Calculated properties

When Hf₂ZrS₃Se₃ (Cm, monoclinic) is calculated with PET-OMAD-S+D3(BJ) (machine-learned potential), the formation energy is -1.51 eV per atom.

When a (001) slab of zirconium silicate (thickness: approx. 13 Å) is calculated with r2SCAN+D3(BJ)-ATM, the electron affinity (EA) is 3.16 eV.

We ran LDA+U on molybdenum at the tantalum position in 6H-Ba₄Ta₂O₉ (P6₃/m, hexagonal) (sublattice concentration 1/4) and found that its calculated maximum bandgap in the neighbourhood of the Fermi energy is 1.955 eV and its calculated HOMO-LUMO energy gap ΔEHL is 1.493 eV.

When ordered InSe₀.₇₅S₀.₂₅ (C2/m, monoclinic) is calculated with MACE-MPA-0+D3(BJ) (machine-learned potential), the compression modulus is 31 GPa.

We ran DFT (PBE) on the (10-10) surface plane of hcp hafnium (5.5 Å thick) and found that its mean density of states in a window of roughly ±0.2 eV centred on EF is 1.453 states/eV per atom.

When HgIn (R-3m, rhombohedral) is calculated with PBE+D4, the mean density of states in a window of roughly ±0.2 eV centred on EF is 0.417 states/eV per atom and the average Fermi velocity is 12.04 10⁵ m/s.

When the (001) surface of Au (Fm-3m) (12.2 Å film) is calculated with RPBE (remark: doubtful: it includes the strain energy of another functional's geometry), the surface formation energy is 0.54 J/m2. Experiment gives Au (Fm-3m) a mean surface energy of 1.4 J/m² (solid-vapor).

We ran DFT (PBE) on phosphorus at the sulfur position (4-fold site) in nonacobalt octasulfide (I4/mmm, tetragonal) (sublattice concentration 1/16) and found that its mean density of states in a window of roughly ±0.4 eV centred on EF is 0.454 states/eV per atom.

We ran DFT (PBE) on the (11-20) surface plane of GaAl₂P₃ (P3m1, trigonal) (3.9 Å thick) (remark: doubtful: it includes the strain energy of another functional's geometry) and found that its surface formation energy is 0.67 J/m2.

We ran DFT (PBE) on the (100) surface plane of rubidium aluminate (Pna2₁, orthorhombic) (8.5 Å thick) and found that its calculated lowest direct bandgap is 2.293 eV.

We ran PET-MAD-S 1.6 (machine-learned potential) on Ga₂Al₂Sb₃As (Fmm2, orthorhombic) and found that its G_Hill is 30.64 GPa, its VRH-averaged elastic modulus E is 77.26 GPa, its highest zone-center phonon frequency of the computed cell is 339.1 1/cm and its formation energy referenced to the P-4m2 phases of GaAlAs₂ and GaAlSb₂ is 14.58 meV per atom.

When a free-standing 2D crystal of graphite (carbon) (P6₃/mmc, hexagonal) (2 layers thick) is calculated with SCAN (remark: doubtful), the workfunction is 4.34 eV. Experiment gives C (graphene, P63/mmc) a work function of 4.5 eV (monolayer, UPS).

We ran rev-vdW-DF2 on a free-standing 2D crystal of WSeTe (P-3m1, trigonal) (2 layers thick) (remark: doubtful) and found that its ionization potential is 5.36 eV.

We ran DFT (PBE) on the (11-20) surface plane of CdInAlO₄ (R3m, rhombohedral) (6.7 Å thick) and found that its calculated lowest direct bandgap is 1.296 eV.

We ran DFT (PBE) on TaPO₅ (P4/nmm, tetragonal) and found that its volumetric mass density is 5.645 g cm⁻³, its average nearest-neighbour interatomic distance is 1.622 Å, its unit cell dimension a is 6.514 Å, its c-axis lattice parameter is 4.047 Å and its mean nearest-neighbour distance of Ta is 1.826 Å.

We ran DFT (PBE) on the (100) surface plane of Ga₂AlAs₃ (Imm2, orthorhombic) (8.0 Å thick) (remark: doubtful: it includes the strain energy of another functional's geometry) and found that its surface formation energy is 0.60 J/m2.

We ran DFT (PBEsol) on quartz-type germanium dioxide and found that its unit cell dimension a is 4.986 Å and its c-axis lattice parameter is 5.691 Å. As measured, it has a = 4.987, c = 5.652 Å (alpha-quartz type, 300 K, diffraction).

When the (11-20) surface plane of calcium nitride bromide (R-3m, rhombohedral) (3.7 Å thick) is calculated with DFT (PBEsol), the ionization potential is 2.98 eV.

When a free-standing 2D crystal of MoSTe (Cm, monoclinic) (2 layers thick) is calculated with r2SCAN meta-GGA, the ionization potential is 5.08 eV.

When the (100) surface plane of hafnium germanate (Cmmm, orthorhombic) (16.5 Å thick) is calculated with HSE06@PBE, the calculated energy band gap is 2.56 eV.

When phosphorus at the oxygen position in sinoite (disilicon dinitride oxide) (25% P doping) is calculated with DFT (PBEsol), the total spin magnetic moment of the cell is 1 μ_B and the maximum site-projected spin moment is 0.343 μ_B.

When Mg₂BiSb₃O₁₂ (Cmm2, orthorhombic) is calculated with r2SCAN meta-GGA, the mean Sb–neighbor distance (6 nearest neighbors) is 1.993 Å.

When O substituting for N in Ti3CN2 (P-3m1) (1 in 8) is calculated with DFT (PBE), the mean density of states in a window of roughly ±0.4 eV centred on EF is 0.393 states/eV per atom.

We ran revPBE on the (010) surface plane of ordered NiGe₀.₅Si₀.₅ (Pmc2₁, orthorhombic) (11.5 Å thick) and found that its mean density of states in a window of roughly ±0.2 eV centred on EF is 0.504 states/eV per atom.

We ran optB86b-vdW on a free-standing 2D crystal of Mo₃S₄SeTe (Cm, monoclinic) (number of layers: 1) (remark: doubtful) and found that its ionization potential is 5.50 eV.

We ran r2SCAN+rVV10 on a neutral aluminum monovacancy (next to 4 As) in Ga₂AlNAs₂ (Pm, monoclinic) (24-atom cell, chemical potentials of the pure elements) (remark: doubtful: it includes the strain energy of another functional's geometry) and found that its formation enthalpy is 2.90 eV.

We ran BLYP on ordered FeSe₀.₅Te₀.₅ (P-6m2, hexagonal) and found that its magnetization M is 0.78 μB/atom.

When neutral lead on the sulfur site in TaPbS₂ (P6₃/mmc, hexagonal) (32-atom cell, chemical potentials of the pure elements) is calculated with DFT (PBEsol) (remark: doubtful), the formation enthalpy is 3.85 eV.

We ran DFT (PBEsol) on a free-standing 2D crystal of Al₆TeS₂Se₃ and found that its average nearest-neighbour interatomic distance is 2.412 Å, its vertical height h between the lowest and highest atoms is 5.138 Å, its unit cell dimension a is 6.427 Å, its mean Te–neighbor distance (3 nearest neighbors) is 2.658 Å and its mean S–neighbor distance (3 nearest neighbors) is 2.322 Å.

When the (10-10) surface plane of TaVC₂ (R-3m, rhombohedral) (5.3 Å thick) is calculated with r2SCAN meta-GGA, the mean density of states in a window of roughly ±0.2 eV centred on EF is 0.368 states/eV per atom.

We ran PBE+D3(BJ) on Zr substituting for Sn in TiSnS3Se (P3m1) (1 in 4) and found that its substitutional energy is -2.75 eV.

We ran PBEsol+D3 on Cs2AgSbCl6 double perovskite (Fm-3m) and found that its volume per atom is 28.8 Å³ per atom. As measured, it has a volume of 30.32 Å³/atom (213 K, diffraction).